DFT results

rock-salt MnO(001) in No. 225, 8.7 Å slab by DFT-PBEsol (remark: not the ground state) -> γ_surf 0.62 J m-2
Li4NbS8Sc2Ta in No. 12 by WC (remark: doubtful: it includes the strain energy of another functional's geometry) -> enthalpy of formation -1.50 eV atom⁻¹
beta-MoSi2, Zr substitutional on Mo (Zr_{Mo}), sublattice concentration 1/9 by PBE+rVV10L (remark: doubtful: it includes the strain energy of another functional's geometry) -> energy of substitution 0.12 eV
pyrite O2Ti by rigid-ion Morse (force field) -> volume 9.9 A^3/atom [observed: O2Ti (P42/mnm): volume = 10.40 Å³/atom (diffraction)]
TaWN2 in Pmm2, Ti substituting for Ta, 1 in 8 by DFT-PBEsol -> energy of substitution -1.93 eV
N2OSi2(010) in No. 36, 11.0 Å slab by PBE0@PBE -> computed VBM–CBM gap 5.37 eV
GaSb(110), 4.3 Å slab by DFT (LDA) -> EA 4.12 eV [observed: electron affinity = 4.06 eV (single crystal, (110) face, photoelectric threshold minus gap)]
AuGa in Pnma, (001) surface, 9.7 Å film by optB88-vdW -> N(E) within ~0.2 eV of E_F 0.380 states/eV per atom